First-principles data

* PbSiC<sub>2</sub> (R3m): CHGNet 0.3.0+D3(BJ) (machine-learned potential) volume 14 Å³ per atom
* α-quartz silicon dioxide (P3<sub>2</sub>21): GGA-PBE volume 13 Å³ per atom [measured: volume 12.56 Å³/atom (diffraction)]
* ordered AgCl<sub>0.5</sub>Br<sub>0.5</sub> (Imma), +1.2% biaxial strain in the (001) plane: GGA-PBE volume 24 Å³ per atom
* niobium phosphide (NbP) (I4<sub>1</sub>md), -1% biaxial strain in the (110) plane: GGA-PBEsol volume 15 Å³ per atom
* rhenium tetraboride (ReB<sub>4</sub>) (Immm): GGA-PBE volume 8 Å³ per atom
* Al<sub>2</sub>GaAs<sub>3</sub> (P3m1): PET-MAD-S 1.6 (machine-learned potential) volume 23 Å³ per atom
* ZrSiGe<sub>2</sub> (Pmm2): DFT-LDA volume 19 Å³ per atom
* NbMoS4 (R3m), +0.8% uniaxial strain along [1-100]: GFN1-xTB (tight binding) volume 17 Å³ per atom
* Ni<sub>6</sub>Pd<sub>3</sub>Fe<sub>2</sub>Mn (Pmm2), +0.8% biaxial strain in the (001) plane: PET-OMat-S (machine-learned potential) volume 12 Å³ per atom
* Mo<sub>2</sub>W<sub>5</sub> (C2/m), -2.4% biaxial strain in the (010) plane: MACE-MPA-0 (machine-learned potential) volume 16 Å³ per atom
* rocksalt lithium chloride: r2SCAN+SOC volume 17 Å³ per atom [measured: volume 17.00 Å³/atom (diffraction)]
* MoReTe<sub>4</sub> (P-6m2): DFT-LDA volume 24 Å³ per atom
* AlGa<sub>5</sub>P<sub>6</sub> (P3m1), -0.5% biaxial strain in the (0001) plane: PET-OMat-S (machine-learned potential) volume 21 Å³ per atom
* Mg2SiO4 (I4/mmm), at 2.5 GPa: PET-OMAD-S (machine-learned potential) volume 9 Å³ per atom [measured: Mg2SiO4 (Pnma) at ambient pressure: volume 10.37 Å³/atom (295 K, diffraction)]
* titania (TiO<sub>2</sub>) (P3<sub>2</sub>21), +1.6% biaxial strain in the (0001) plane: rev-vdW-DF2 volume 20 Å³ per atom [measured: unstrained TiO2 (P42/mnm): volume 10.41 Å³/atom (diffraction)]
* lanthanum scandate (LaScO<sub>3</sub>) (P2/m): SevenNet-0 (machine-learned potential) volume 14 Å³ per atom [measured: LaScO3 (Pnma): volume 13.31 Å³/atom (diffraction)]
* ordered Hf<sub>0.5</sub>Ti<sub>0.5</sub>N (P4/mmm), +0.5% biaxial strain in the (100) plane: PET-OMat-S (machine-learned potential) volume 11 Å³ per atom
* ordered GaSe<sub>0.5</sub>S<sub>0.5</sub> (P-3m1): DFT-LDA volume 22 Å³ per atom
* TiMnAg<sub>2</sub>F<sub>8</sub> (I-4): PBE+U volume 14 Å³ per atom
* AlTi<sub>4</sub>N<sub>5</sub> (R-3m): MACE-MPA-0 (machine-learned potential) volume 9 Å³ per atom
* Ti<sub>5</sub>ZrN<sub>6</sub> (C2/m), -2% biaxial strain in the (001) plane: GFN1-xTB (tight binding) volume 9 Å³ per atom
* Pb<sub>2</sub>CGe (P3m1): LAK volume 27 Å³ per atom
* In<sub>5</sub>AlAs<sub>6</sub> (Cm), -2% uniaxial strain along [010]: GGA-PBEsol volume 27 Å³ per atom
* normal spinel magnesium gallate: GFN1-xTB (tight binding) volume 11 Å³ per atom